First-principles data

crystal; space group; case; method; remark; result; measured
SrHfO3; Imma; -; GGA-PBE; -; energy relative to the I4/mcm structure -3.36 meV/atom; -
hexagonal Co3 Ge1 Si2 Ti3; P-62m; +1.6% (0001) biaxial strain; GGA-PBE; -; strain normal to the (0001) plane -1.553 %; -
h-BN; P63/mmc; uniaxial [1-100] strain of -2.4%; DFT-LDA; -; volume 8.6 Å³ per atom; unstrained BN (P63/mmc): volume = 9.04 Å³/atom (diffraction)
tetragonal tin cadmium oxide (SnCdO2); P4mm; lattice parameters set to SnZnO2 values; LDA+U; -; electron effective mass 0.33 electron masses; -
rhombohedral Mg1 N2 Si1; R-3m; -; PW91; doubtful: it includes the strain energy of another functional's geometry; formation energy -0.88 eV per atom; -
orthorhombic niobium vanadium oxide (NbV3O8); Cmmm; under +3.38% shear between [001] and [010]; MACE-MPA-0 (machine-learned potential); -; "energy relative to the unstrained cell 3.279 meV/atom; shear stress 2.864 GPa"; -
SnPS3; P21/c; -; PW91; doubtful: it includes the strain energy of another functional's geometry; formation energy -0.36 eV per atom; -
monoclinic Ga1 O7 Sc1 Si2; C2; -; GGA-PBE; -; formation energy -2.66 eV per atom; -
orthorhombic Ga1 In1 Se1 Te1; Ima2; +0.75% (001) biaxial strain; r²SCAN; -; volume 28.9 Å³ per atom; -
gallium nitride (GaN); -; (0001) biaxial strain, ε∥ = +3%, ε⊥ = 0; SevenNet-l3i5 (machine-learned potential); -; "energy relative to the unstrained cell 27.35 meV/atom; mean in-plane stress, positive in tension 11.66 GPa"; -
tetragonal sodium tantalum niobium oxide (Na2TaNbO6); P4/mmm; -; GGA-PBE; -; "shear modulus (Hill average) 107.8 GPa; Young's modulus (Hill average) 271.7 GPa; elastic constant C11 423.1 GPa; elastic constant C12 71.27 GPa; elastic constant C13 71.24 GPa"; -
cubic molybdenum platinum silicide (MoPtSi); F-43m; -; GGA-PBEsol; -; "elastic constant C44 12.11 GPa; Poisson's ratio (Hill average) 0.477; longitudinal speed of sound in a polycrystal 4.590 km/s; transverse speed of sound in a polycrystal 0.971 km/s; elastic Debye temperature 128.4 K"; -
antifluorite Rb2Se; -; -; r2SCAN+D3(BJ); -; volume 42.4 Å³ per atom; volume = 42.97 Å³/atom (diffraction)
trigonal Bi1 Mg2 Sb1 Yb1; P3m1; under uniaxial strain of -2.25% in the [0001] direction, other dimensions fixed; GGA-PBE; -; electron effective mass 0.25 electron masses; -
AlB2-type TiB2; P6/mmm; -; GGA-PBEsol; without LO-TO splitting; highest zone-center phonon 902 cm⁻¹; -
triclinic ordered Ge0.5Si0.5O2; P1; 25% unlike-species pairs, C2 ordering; PBE+D3(BJ); -; theoretical band gap 4.00 eV; -